Simulation summary

At the HSE level, Sr3Sm2PuN6 (space group C2/m) (remark: 4f levels left out) shows a computed energy band gap of 1.35 eV. At the HSE level, LiMg2OsH7 (space group P63/mmc) shows a computed energy band gap of 4.58 eV. At the r²SCAN level, Ni2AuIn (space group Fm-3m) shows a computed energy band gap of 0.00 eV. At the HSE level, RaAu2F12 (space group P-4m2) shows a computed energy band gap of 4.03 eV. At the HSE level, La5Pb3As (space group P63/mcm) shows a computed energy band gap of 0.00 eV. According to r²SCAN, Ti4BBi2 (space group I4/mcm) has a computed energy band gap of 0.00 eV. At the HSE level, Sc3NS2 (space group Immm) shows a computed energy band gap of 0.00 eV. According to r²SCAN, LuYO3 (space group C2) has a computed energy band gap of 4.41 eV. According to HSE, Sr3SnS4 (space group Pmmm) has a computed energy band gap of 1.97 eV. At the HSE level, DyP5 (space group P21/m) (remark: 4f levels left out) shows a computed energy band gap of 0.66 eV. At the HSE level, Ba3CaU2O9 (space group P-3m1) shows a computed energy band gap of 3.83 eV. According to r²SCAN, Sc2TiIr5B2 (space group P4/mbm) has a computed energy band gap of 0.00 eV. According to r²SCAN+rVV10, RbK2PbCl5 (space group Immm) has a computed energy band gap of 3.54 eV. According to HSE, Gd3O4Cl (space group Cmcm) has a computed energy band gap of 5.44 eV. According to GW (G₀W₀@r²SCAN), MgMnSe2 (space group P-4m2) has a computed energy band gap of 3.88 eV. According to HSE, Na2(NH3)2B12H12 (space group P-3m1) has a computed energy band gap of 6.57 eV. According to HSE, PdInTaO6 (space group P42nm) has a computed energy band gap of 2.46 eV. At the HSE level, Pb(O2)Br2 (space group C2/m) shows a computed energy band gap of 3.57 eV. According to r²SCAN, Ba2MgIn (space group Cmcm) has a computed energy band gap of 0.00 eV. When Gd2O2S (P-3m1) is measured, the optical gap is 4.6 eV (roughly, at an unstated temperature). At the HSE level, hexagonal Gd2O2S (space group P-3m1) shows a computed energy band gap of 4.09 eV. At the HSE level, NiCo3(PO4)4 (space group Pm) shows a computed energy band gap of 1.69 eV. At the HSE level, MgMn10N8 (space group C2/m) shows a computed energy band gap of 0.00 eV. At the r²SCAN level, AgAu3ZnGa (space group P21/m) shows a computed energy band gap of 0.00 eV. According to r²SCAN+rVV10, SnSbP (space group Cm) has a computed energy band gap of 0.00 eV. At the HSE level, Pb2Te2O7 (space group Cm) shows a computed energy band gap of 3.48 eV. At the r²SCAN level, TaRuIrZn (space group F-43m) shows a computed energy band gap of 0.00 eV. According to HSE, Np(P2S6)2 (space group I41/a) has a computed energy band gap of 2.24 eV. At the r²SCAN level, CsKSnO3 (space group Cmcm) shows a computed energy band gap of 2.82 eV. According to HSE, Mg4RuPtGe2 (space group P-6m2) has a computed energy band gap of 0.00 eV. According to HSE, BaAl4S7 (space group Pmn21) has a computed energy band gap of 4.16 eV. According to HSE, PbZnTi2O6 (space group C2/c) has a computed energy band gap of 3.96 eV. According to HSE, Sc6CSe3S2 (space group C2/m) has a computed energy band gap of 0.00 eV.